According to PET-OMat-S (machine-learned potential), ordered MgS0.25Se0.75(11-20) (#160) (6.2 Å thick layer) has a surface energy of 0.48 J/m2.
At the PBEsol level, the F_O defect (site 1 of 9) in La5YO9 (#8) (1-in-18 replacement) shows a net spin moment of the cell of 1 μB and a largest spin moment on one atom of 0.034 μB.
At the PBE level, RhIrO4 (Cmmm) shows a density of states within about 0.4 eV of the Fermi level of 0.484 states/eV per atom.
At the HSE06@PBE level, germania (#96) shows a computed smallest direct gap of 4.911 eV. When GeO2 (rutile, P42/mnm) is measured, the band gap is 4.68 eV (10 K, optical absorption).
According to PET-OMAD-S (machine-learned potential), WGeSi (I4mm) has a volume of 14.1 Å³/atom.
At the WC level, epsilon-Ag3Sn shows a density of states within about 0.2 eV of the Fermi level of 0.262 states/eV per atom.
According to revPBE, the (110) surface of NiCuSi (F-43m) (7.6 Å film) has a work function of 4.22 eV.
At the PBE level, the neutral V_Bi defect (7-fold site) in Sc2GaBi3 (#187) (24-atom simulation cell) shows a density of states within about 0.4 eV of the Fermi level of 0.598 states/eV per atom.